DFT results

With r2SCAN, we obtain for Fe2NiSi [P4/mmm] a net moment of 1.29 μB per atom. In experiments on Fe2NiSi (inverse Heusler, Hg2CuTi type, F-43m), the saturation moment per atom is 1.025 μB (SQUID magnetometry).
Calculations on MnGe3Te4 [R-3m] with r2SCAN yield a net moment of 0.62 μB per atom.
Calculations on Sr2CoB2O6 [C2/m] (-1.5% biaxial strain in the (001) plane) with HSE06 yield a net moment of 0.27 μB per atom.
Calculations on NiTa [Pm-3m] (in the TaCu lattice) with HSE06 yield a net moment of 0.49 μB per atom.